DFT results

Q: What does DFT (r2SCAN) give for a Ba$_{2}$Sr$_{3}$Ge$_{2}$N$_{6}$(11$\bar{1}$) slab (C2/c)?
A: The E$_{surf}$ is 0.77 J m⁻².

Q: What does DFT (r2SCAN) give for La$_{6}$MgIn (P$\bar{6}$m2)?
A: The crystal density is 6.03 g/cm3, the E$_{hull}$ (compound itself excluded from the hull) is 18 meV/atom, the E$_{coh}$ is 3.68 eV/atom and the DOS at E$_{F}$ is 1.16 per eV per atom.

Task: estimate the r2SCAN+rVV10 result for a HfTa$_{2}$N(101) slab (Immm).
Answer: E$_{surf}$ 2.69 J m⁻²

Q: What does hybrid DFT (HSE06) give for Mg$_{3}$HgSb$_{8}$ (C222)?
A: The calculated band gap is 0.93 eV.

Q: What does r2SCAN, Reuss's bound at 300 K give for B12O15N2 (R32)?
A: The Reuss bulk modulus K$_{R}$ at 300 K (r2SCAN) is 8.2 GPa.

Q: What does DFT (r2SCAN) give for Pt$_{3}$AlO$_{6}$ (R3m)?
A: The compression modulus is 72 GPa.

Task: estimate the r2SCAN+rVV10 result for Sm$_{2}$O$_{2}$Te (I4/mmm).
Answer: formation enthalpy -3.27 eV/atom

Q: What does r2SCANh give for Rb$_{3}$NaLuTaO$_{6}$ (C2)?
A: The static ε$_{r}$ is 12.8.

Task: estimate the r2SCAN+rVV10 result for an AgSi$_{2}$As$_{3}$(101) slab (Cc).
Answer: E$_{surf}$ 0.64 J m⁻²

Q: What does r2SCAN, from the optical spectrum give for Ta$_{2}$Zn$_{3}$Ga$_{14}$Ge (R$\bar{3}$m)?
A: The Drude plasma frequency is 5.47 eV.

Task: estimate the Boltzmann equation in PET-OMat, on a structure that the potential relaxed and DFT didn't result for NiAu$_{2}$GeO$_{4}$ (P2/m) (temperature: 300).
Answer: average lattice thermal conductivity at 300 K from the Boltzmann transport equation with a machine-learned potential 16.43 W/mK, lattice thermal conductivity along the most conductive direction at 300 K from the Boltzmann transport equation with a machine-learned potential 21.89 W/mK, LTC in the most thermally resistive direction at 300 K from the phonon Boltzmann equation with MLIP force constants 13.03 W/mK, max-to-min anisotropy ratio of the phonon thermal conductivity at 300 K from BTE calculations with a machine-learned force field 1.68, mean phonon thermal conductivity κ$_{ph}$ at 300 K for isotopically pure material (Boltzmann transport, machine-learned force field) 16.63 W/mK and average phonon linewidth-to-frequency ratio at 300 K from the Boltzmann transport equation with a machine-learned interatomic potential 1.30 %

Q: What does r2SCAN+rVV10 give for NaVO$_{3}$ (R3c)?
A: The magnetization M is 0.00 μB per atom.

Q: What does DFT (r2SCAN) give for the (130) surface of RhIrO4 (Cmmm)?
A: The work function is 5.98 eV.

Q: What does phonons at Γ and the response to a field (r2SCAN+U) give for Tl$_{2}$Ni$_{2}$O$_{7}$ (Fd$\bar{3}$m) (temperature: 900, bands: hse06, carriers: electrons, doping: 19)?
A: The ε$_{s}$ (AMSET input) is 20.4 and the effective polar optical phonon energy is 33 meV.

Task: estimate the DFT (r2SCAN) result for LiTi$_{3}$Pd$_{2}$O (Fd$\bar{3}$m).
Answer: atomic volume 13.3 Å3/atom

Task: estimate the r2SCAN+rVV10 result for HgCd$_{3}$As$_{2}$Br$_{2}$ (P2/m).
Answer: magnetization M 0.00 μB per atom

Q: What does r2SCAN+rVV10 give for the (101) surface of Rb3Cu5Se5 (C2221)?
A: The work function is 3.92 eV.

Q: What does DFT (r2SCAN) give for BeGaBO$_{4}$ (I$\bar{4}$)?
A: The crystal density is 4.26 g/cm3 and the E$_{coh}$ is 5.89 eV/atom.

Task: estimate the DFT (r2SCAN) result for ZrTiO$_{4}$ (P2/c).
Answer: compression modulus 203 GPa
Measurements on ZrTiO4 (columbite-type (alpha-PbO2), disordered cations, Pbcn) find a bulk modulus of 144 GPa (ceramic, 300 K, high-pressure x-ray diffraction).

Q: What does DFT (r2SCAN) give for BaCuScS$_{3}$ (Cmcm)?
A: The crystal density is 4.42 g/cm3, the E$_{hull}$ (compound itself excluded from the hull) is -67 meV/atom and the E$_{coh}$ is 5.02 eV/atom.

Q: What does DFT (r2SCAN) give for Li4ZnGa2 (R-3m)?
A: The compression modulus is 43 GPa.

Q: What does r2SCAN+rVV10 give for Ba$_{8}$AgP$_{5}$ (P1)?
A: The atomic volume is 33.5 Å3/atom.

Task: estimate the DFT (r2SCAN) result for Fe$_{5}$O$_{8}$ (R$\bar{3}$m).
Answer: crystal density 4.85 g/cm3, E$_{hull}$ (compound itself excluded from the hull) 76 meV/atom, E$_{coh}$ 5.09 eV/atom and DOS at E$_{F}$ 0.08 per eV per atom

Q: What does DFT (r2SCAN) give for an aragonite-type NdBO$_{3}$(211) slab?
A: The E$_{surf}$ is 0.97 J m⁻².